Simulation summary

formula	space group	case	functional	remark	result	expt.
K2CuGaH6	Fm-3m	at 3 GPa	PBEsol	-	lattice constant a 7.375 Å; density 3.601 g/cm³; mean distance to the nearest neighbour 1.976 Å	-
ordered Cd0.25Zn0.75S0.5Te0.5	Cmm2, No. 35	+1% [001] uniaxial strain	PBE0@PBE	-	calculated smallest direct gap 2.189 eV	-
RuPtNi2Si4	Pm, No. 6	+1.5% [100] uniaxial strain	PBE	-	density of states within about 0.2 eV of the Fermi level 0.320 states/eV per atom; energy relative to the unstrained cell 1.359 meV/atom; uniaxial stress, positive in tension 2.610 GPa	-
Pb2Sc2Te5	Cm, No. 8	-	PBEsol	-	volume 31.5 Å³/atom	-
Hf3NbO8	P2/m, No. 10	-	MACE-MPA-0 (machine-learned potential)	without LO-TO splitting	highest zone-center phonon 721 cm-1	-
Mo4AlSe8	R3m, No. 160	-	SCAN	-	magnetic moment 0.08 μB/atom	-
ordered Sn0.5Ge0.5O	P4/nmm, No. 129	-	LDA	-	volume 15.0 Å³/atom	-
Zn4InAlO7	P63/mmc, No. 194	-	SevenNet-0 (machine-learned potential)	without LO-TO splitting	highest zone-center phonon 647 cm-1	-
ordered Sc0.5In0.5N	Pmm2, No. 25	-	MACE-MPA-0 (machine-learned potential)	-	bulk modulus 169 GPa	-
Hf3Si5C4Ge4	Pm, No. 6	-	PET-OMAD-S (machine-learned potential)	without LO-TO splitting	highest zone-center phonon 899 cm-1	-
ordered Ga0.5Al0.5Sb	P3m1, No. 156	-	PET-OMAD-S (machine-learned potential)	-	lowest optical phonon at the zone centre (negative if imaginary) 43.50 cm⁻¹	-
ordered Ga0.25Al0.75N	Pm, No. 6	(010) plane strained biaxially by -2%	PBEsol	-	electron effective mass 0.29 m_e	-
fluorite CdF2	-	-3% [110] uniaxial strain	WC	doubtful	hole mass (harmonic mean over directions) 2.763 m_e	-
In3AlAs3Bi	R3m, No. 160	-	PBEsol	-	density of states within about 0.2 eV of the Fermi level 0.100 states/eV per atom	-
HgCuBr2	P-4m2, No. 115	-	PBE+D3(BJ)	-	volume 25.8 Å³/atom	-
ordered Ba0.5Sr0.5HfO3	R3m, No. 160	-	MACE-MPA-0+D3(BJ) (machine-learned potential)	without LO-TO splitting	highest zone-center phonon 815 cm-1	-
CsLaZr2O6	Amm2, No. 38	-1% [010] uniaxial strain	PBE	-	volume 14.9 Å³/atom	-
ordered InAs0.5Sb0.5	P-4m2, No. 115	-	RPBE	-	lowest optical phonon at the zone centre (negative if imaginary) 44.80 cm⁻¹	-
Sc2PbHfO6	P4/mmm	-	PBE	-	lattice constant a 3.947 Å; lattice constant c 8.272 Å; density 7.367 g/cm³; mean distance to the nearest neighbour 2.147 Å	-
CuAl3	C2/m, No. 12	-1.2% [100] uniaxial strain	EAM (force field)	without LO-TO splitting	highest zone-center phonon 427 cm-1	-
TaNbC	P21/m, No. 11	-	WC	-	calculated band gap 0.00 eV	-
LaBiGa2O6	P-3m1, No. 164	-	MACE-MPA-0 (machine-learned potential)	-	elastic constant C44 88.72 GPa	-
Lu6ZnInC2	P4/mmm	+0.75% shear strain between [001] and [110]	PBE+D4	-	calculated band gap 0.00 eV	-
Na2CoPbO4	C2/m, No. 12	-	PBE	-	volume 12.5 Å³/atom	-
In3Te2S	P-3m1, No. 164	(0001) plane strained biaxially by +0.75%	r2SCAN	-	calculated band gap 0.00 eV	-
MnP-type FeP	Pnma	-0.5% biaxial strain in the (001) plane	PET-OMat-S (machine-learned potential)	-	volume 11.2 Å³/atom	unstrained FeP (Pnma): volume 11.80 Å³/atom (diffraction)
LaAlO3	Imma, No. 74	at 1.5 GPa	r2SCAN	-	calculated smallest direct gap 4.395 eV	LaAlO3 (R-3c) at ambient pressure: band gap 5.6 eV (single crystal, optical measurement)
ordered W0.5Mo0.5O2	P-421m, No. 113	-	PBE	-	volume 11.3 Å³/atom	-
Mn2SeTe	Cm	+2% biaxial strain in the (010) plane	HSEsol	-	magnetic moment 0.00 μB/atom	-
Co3NiSi4	R3, No. 146	-	optB88-vdW	-	calculated band gap 0.00 eV	-
M'-type YTaO4	-	-1% [010] uniaxial strain	PET-OMat-S (machine-learned potential)	-	volume 12.5 Å³/atom	unstrained YTaO4 (P2/c): volume 12.21 Å³/atom (diffraction)
VMoSSe3	P3m1, No. 156	-	LDA	doubtful	volume 18.3 Å³/atom	-